Computed values

Calculations on substitutional aluminum on the thallium site in tetragonal PdTl<sub>2</sub>Br<sub>2</sub>Cl<sub>4</sub> [#139] (substituted fraction x = 1/8) with DD-r²SCANH (remark: doubtful) yield a calculated widest gap near the Fermi level of 1.210 eV.
Experiment gives undoped In3GaAs4 (alloy, F-43m) a band gap of 0.57 eV (13 K, photoluminescence). Calculations on neutral antisite indium on the gallium sublattice in tetragonal In<sub>3</sub>GaAs<sub>4</sub> [#115] (periodic cell with 32 atoms) with HSE06 yield a calculated widest gap near the Fermi level of 0.536 eV and a calculated gap between filled and empty levels of 0.536 eV.
Calculations on a neutral tellurium vacancy (site 2 of 3) in orthorhombic Pb<sub>8</sub>Se<sub>3</sub>Te<sub>5</sub> [#25] (periodic cell with 32 atoms) with r2SCAN yield a calculated widest gap near the Fermi level of 0.281 eV and a calculated gap between filled and empty levels of 0.132 eV.
With evGW0@r²SCAN, we obtain for substitutional manganese on the silicon site (6-fold site) in benitoite-type BaSi<sub>4</sub>O<sub>9</sub> (substituted fraction x = 1/8) a calculated widest gap near the Fermi level of 6.271 eV and a calculated gap between filled and empty levels of 6.271 eV.
Calculations on a neutral F vacancy in KMnF2Cl2 [C2/m] (24-atom cell) with vdW-DF-C09 (remark: not the ground state) yield a calculated widest gap near the Fermi level of 0.349 eV and a calculated gap between filled and empty levels of 0.349 eV.
With PBEsol, we obtain for monoclinic Cs<sub>2</sub>In<sub>2</sub>As<sub>2</sub>O [#12] a calculated widest gap near the Fermi level of 0.979 eV and a calculated gap between filled and empty levels of 0.979 eV.
As measured, undoped Bi2OS2 (tetragonal layered, CeOBiS2 type, P4/nmm) has a band gap of 0.99 eV (powder, diffuse reflectance). Calculations on substitutional antimony on the sulfur site (4-fold site) in orthorhombic Bi<sub>2</sub>OS<sub>2</sub> [#67] (substituted fraction x = 1/12) with DD-r²SCANH (remark: doubtful: a missing or small moment may come from starting with too little spin, or none) yield a calculated widest gap near the Fermi level of 0.366 eV, a calculated gap between filled and empty levels of 0.000 eV, a net spin moment of the cell of 0.000 μB and a largest spin moment on one atom of 0.000 μB.
Calculations on Hf substituting for Nb in CsNbCl6 [R-3m] (1 in 4) with HSE06 yield a calculated widest gap near the Fermi level of 2.752 eV, a calculated gap between filled and empty levels of 0.330 eV, a net spin moment of the cell of 1 μB and a largest spin moment on one atom of 0.110 μB.
Experimentally, undoped ZnGa2Se4 (phase not stated) has a band gap of 2.2 eV (298 K, approximate). With TPSSh, we obtain for Ge substituting for Ga in ZnGa2Se4 [P-42m] (1 in 8) a calculated widest gap near the Fermi level of 0.948 eV and a calculated gap between filled and empty levels of 0.000 eV.
Calculations on a neutral He interstitial in LiVF6 [C2/m] (32-atom cell) with HSE06 yield a calculated widest gap near the Fermi level of 4.886 eV and a calculated gap between filled and empty levels of 4.886 eV.
Calculations on orthorhombic CaCuPtO<sub>4</sub> [#74] with PBEsol0 yield a calculated widest gap near the Fermi level of 3.539 eV, a calculated gap between filled and empty levels of 3.539 eV and a largest spin moment on one atom of 0.702 μB.
With r²SCAN+rVV10, we obtain for hexagonal Rb<sub>6</sub>HgS<sub>4</sub> [#186] a calculated widest gap near the Fermi level of 1.865 eV and a calculated gap between filled and empty levels of 1.865 eV.
Calculations on a neutral S vacancy (site 2 of 4) in a sheet of Sn2PtS4Se2 (27-atom cell) with PBEsol yield a calculated widest gap near the Fermi level of 0.449 eV and a calculated gap between filled and empty levels of 0.449 eV.
With TASK, we obtain for trigonal B<sub>6</sub>P<sub>2</sub>AsSb<sub>3</sub> [#156] a calculated widest gap near the Fermi level of 0.590 eV and a calculated gap between filled and empty levels of 0.590 eV.
When undoped ZnSnO3 (R3c) is measured, the band gap is 3.4 eV. With HSE06, we obtain for substitutional beryllium on the tin site in LN-type ZnSnO<sub>3</sub> (substituted fraction x = 1/8) a calculated widest gap near the Fermi level of 2.120 eV, a calculated gap between filled and empty levels of 1.090 eV, a net spin moment of the cell of 2 μB and a largest spin moment on one atom of 0.462 μB.
As measured, ZnO2 (Pa-3) has a band gap of 4.6 eV (nanostructure, optical absorption). Calculations on cubic ZnO<sub>2</sub> [#205] with r²SCAN+D4 yield a calculated widest gap near the Fermi level of 2.897 eV and a calculated gap between filled and empty levels of 2.897 eV.
Calculations on V substituting for Ge in thortveitite-type Sc2Ge2O7 [C2/m] (25% V) with HSE06 yield a calculated widest gap near the Fermi level of 2.889 eV, a calculated gap between filled and empty levels of 2.889 eV, a net spin moment of the cell of 1 μB and a largest spin moment on one atom of 0.798 μB.
Measurements on undoped Cu2CdSnSe4 (I-42m) find a band gap of 0.9 eV. With HSE06, we obtain for substitutional chromium on the copper site in stannite-type Cu<sub>2</sub>CdSnSe<sub>4</sub> (substituted fraction x = 1/10) a calculated widest gap near the Fermi level of 0.329 eV, a calculated gap between filled and empty levels of 0.170 eV, a net spin moment of the cell of 5 μB and a largest spin moment on one atom of 4.118 μB.
With vdW-DF2, we obtain for neutral antisite magnesium on the calcium sublattice (site 2 of 2) in rhombohedral Ca<sub>4</sub>MgSe<sub>5</sub> [#166] (periodic cell with 30 atoms) a calculated widest gap near the Fermi level of 2.405 eV and a calculated gap between filled and empty levels of 2.405 eV.
With r2SCAN, we obtain for a neutral Zn-on-Cd antisite (site 1 of 2) in MgCd2Zn3S6 [Cm] (36-atom cell) a calculated widest gap near the Fermi level of 2.383 eV and a calculated gap between filled and empty levels of 2.383 eV.
With PBEsol, we obtain for substitutional bismuth on the titanium site in triclinic Ca<sub>4</sub>TiN<sub>4</sub> [#2] (substituted fraction x = 1/4) (remark: doubtful) a calculated widest gap near the Fermi level of 0.541 eV.
Calculations on neutral interstitial fluorine in rhombohedral FrRuF<sub>6</sub> [#166] (periodic cell with 24 atoms) with r2SCAN (remark: doubtful) yield a calculated widest gap near the Fermi level of 1.657 eV.
When undoped ZnO (wurtzite, P63mc) is measured, the band gap is 3.2 eV. With HSE06, we obtain for a neutral O vacancy (site 1 of 6) in ZnO [P3m1] (36-atom cell) a calculated widest gap near the Fermi level of 2.246 eV and a calculated gap between filled and empty levels of 2.246 eV.
With GW (G0W0@r²SCAN), we obtain for orthorhombic MgB<sub>4</sub> [#62] a calculated widest gap near the Fermi level of 0.736 eV and a calculated gap between filled and empty levels of 0.736 eV.